Computed values

In4Mg3Li4Cl14 (Cmmm); r2SCAN+rVV10; cell volume per atom 22 Å³/atom
LaMgAsI2 (P2/m); r2SCAN+rVV10; hole effective mass in the heaviest direction 36.02 m0; VB1–VB2 splitting at the VBM 0.15 eV; smallest splitting between the lowest and next conduction bands near the conduction band minimum 1.14 eV; minimum energy spacing between the highest and second-highest valence bands near the band edge 0.05 eV; magnitude of the exchange splitting of the conduction band edge 0.00 eV; magnitude of the exchange splitting of the valence band edge 0.00 eV
HgSr2Ba2 (I4/mmm); DFT-PBEsol; density 4.66 g/cm3; density of states at the Fermi level 1.11 per eV per atom
TiGe2SiO8 (C2); hybrid DFT (HSE06); calculated bandgap energy 6.1 eV
Mo2Fe3S3 (Imm2); DFT (r2SCAN); calculated bandgap energy 0.0 eV
manganosite (MnO); harmonic phonons (r2SCAN+U, with PBE+U's Born charges); lowest q = 0 optical phonon wavenumber at the r2SCAN+U level (negative for an unstable mode) 240 cm-1; r2SCAN+U maximum zone-center phonon frequency without the nonanalytic correction 286 cm-1; lowest phonon frequency at cell-doubling wave vectors (r2SCAN+U, negative if imaginary) 135 cm-1; wavenumber of the largest imaginary mode at the r²SCAN+U level (written as negative, 0 if absent) 0 cm-1; highest r2SCAN+U phonon frequency 537 cm-1; average phonon frequency (r2SCAN+U) 267 cm-1 [measured: highest zone-centre phonon 293.6 cm⁻¹ (rhombohedrally distorted rock salt, type-II antiferromagnetic, single crystal, 4.3 K, inelastic neutron scattering)]
CuAgO2 (C2/m); DFT (r2SCAN); magnetic moment 0.0 μ_B/atom
AgBa2LiAs2 (P-6m2); DFT-PBE; effective mass of electrons 0.06 m0
Hg2Zn2S3O12 (C2/c); the Bethe-Salpeter equation (on r2SCAN's bands); Bethe-Salpeter binding energy E_b of the first singlet exciton 1.048 eV; first bright exciton energy above S_1 0.000 meV; energy spacing from the lowest singlet exciton (S_1) to the first nondark one 0.000 meV; total oscillator strength f_tot of the first bright exciton 0.99 per nm³; oscillator strength of the first bright exciton along its strongest polarization direction 3.0 per nm³; exciton singlet–triplet splitting 1026.3 meV
BiTlSe2 (R3m); r2SCAN with spin-orbit coupling; electronic band gap E_g at the r²SCAN+SOC level 0.00 eV
CdCl2-type NiI2 (R-3m); r2SCAN+rVV10; density 5.92 g/cm3; E_hull (compound itself excluded from the hull) -180 meV per atom; cohesive energy of the solid 2.94 eV atom⁻¹ [measured: density 5.8 g/cm³, cohesive energy 2.48 eV per atom (heats of formation)]
Rb2C3O3 (P-62m); DFT (r2SCAN); electronic part of the relative permittivity (ε_el) 2.45; minimum optical phonon frequency at q = 0 71 cm-1; top of the phonon spectrum at Γ with the LO–TO correction applied 1826 cm-1
Si2CN2H2 (Aea2); r2SCAN+D4; cell volume per atom 9 Å³/atom
InRbSe2 (P4_12_12); r2SCAN+rVV10; formation energy -1.0 eV atom⁻¹
AlTc2Si (Fm-3m); DFT-PBE; magnetic moment 0.0 μ_B/atom
WZnN2 (P6_3/mmc); hybrid DFT (HSE06); calculated bandgap energy 1.1 eV
Sm3WO9B (P6_3); DFT (r2SCAN); static dielectric constant ε_0 15
Au2MgO4 (C2/c); DFT (r2SCAN); modulus of rigidity (G) 58 GPa; Young's modulus E 147 GPa
AuCuI2 (I-42d); r2SCAN+rVV10; density 7.22 g/cm3; E_hull (compound itself excluded from the hull) 134 meV per atom; cohesive energy of the solid 2.72 eV atom⁻¹
BaPb3Cl8 (Pm); r2SCAN+rVV10; magnetic moment 0.0 μ_B/atom
MnSiP (Cmce); DFT (r2SCAN); cell volume per atom 12 Å³/atom
tetragonal SnTiO3; hybrid DFT (HSE06); calculated bandgap energy 2.0 eV [measured: SnTiO3 (R-3): band gap 1.82 eV (powder, diffuse reflectance)]
PbTl2SiS4 (Cm); r2SCAN+rVV10; formation energy -0.7 eV atom⁻¹
LuBa2RbS4 (Cmmm); r2SCAN+rVV10; cell volume per atom 29 Å³/atom